rutile TiO2 (P42/mnm) by r2SCAN meta-GGA => computed bandgap 2.14 eV; vs measured: band gap = 3.0 eV (rutile, bulk)
TiNbAl₂ (Amm2, orthorhombic) by SCAN => computed bandgap 0.00 eV
GaAl2P3 (Cm), +4.5% uniaxial strain along [001] by PBE0@PBE => computed bandgap 2.80 eV
Sn₈S₃Se₃Te₂ (Pm, monoclinic), uniaxial strain ∥ [100]: +1.5% by HSE06@PBE (remark: doubtful: the k-points may have missed a band edge, or a crossing of bands) => computed bandgap 0.73 eV
MoSeTe, two-dimensional (2D) nanosheet, +0.75% in-plane uniaxial strain perpendicular to the shortest lattice vector by HSE06@PBE => computed bandgap 1.69 eV
HfZrSiGeO₈ (I4̄m2, tetragonal) by DFT (PBE) => computed bandgap 4.79 eV
Sc5AlN6 (C2/m), +2.25% uniaxial strain along [100] by HSE06 hybrid DFT => computed bandgap 1.15 eV
Al₂NAs (P3m1, trigonal), in the Al₂NP lattice by r²SCAN+SOC => computed bandgap 0.00 eV
AuInI₄ (C2/m, monoclinic), P = 1 GPa by BLYP+D3 (remark: doubtful: the gap is so narrow that the bands may be crossed or inverted) => computed bandgap 0.08 eV
Ag2CeAs2 (P-3m1) by PBEsol+D3(BJ) => computed bandgap 0.40 eV
Pb₃Se₂Te (C2/m, monoclinic) by HSE06@PBE => computed bandgap 0.49 eV
In₃AlO₆ (R3, rhombohedral) by r2SCAN meta-GGA => computed bandgap 2.16 eV
IrNi2Cu2 (R-3m), on the lattice of CoNi2Cu2 by revPBE => computed bandgap 0.00 eV
InGaAsSb (Pmm2, orthorhombic), -2.25% uniaxial deformation along [010], cell otherwise fixed by BLYP => computed bandgap 0.00 eV
Ge₂InSbTe₅ (P3m1, trigonal) by DFT-LDA => computed bandgap 0.00 eV
Zn4S3Se (P3m1) by HSE06@PBE => computed bandgap 2.75 eV
Y₂GeSiO₇ (Cm, monoclinic), +2% uniaxial deformation along [001], cell otherwise fixed by HSE06@PBE => computed bandgap 6.27 eV
Ta₆O (C2/m, monoclinic), -3% biaxial (001) strain at constant perpendicular cell length by DFT (PBE) => computed bandgap 0.00 eV
SnGeSiSe₆ (P2, monoclinic), biaxially strained by +0.8% in the (100) plane by HSE06@PBE => computed bandgap 1.05 eV
Hf4TiCN4 (R3m), -4.5% biaxial strain in the (10-10) plane by DFT (PBE) => computed bandgap 0.00 eV
Bi2AlN3 (P-3m1), at 3 GPa by HSE03 => computed bandgap 0.00 eV
BaPd₂PAs (P4/mmm, tetragonal), biaxially strained by +1% in the (001) plane by TPSS => computed bandgap 0.00 eV
Li2CuAs (Fm-3m) by PBE+D4 => computed bandgap 0.00 eV
delta-GaSe (P63mc) by r²SCAN+rVV10 => computed bandgap 1.44 eV; vs measured: GaSe (P63mc): band gap = 2.3 eV (film, 3 layers, 77 K, scanning tunnelling spectroscopy)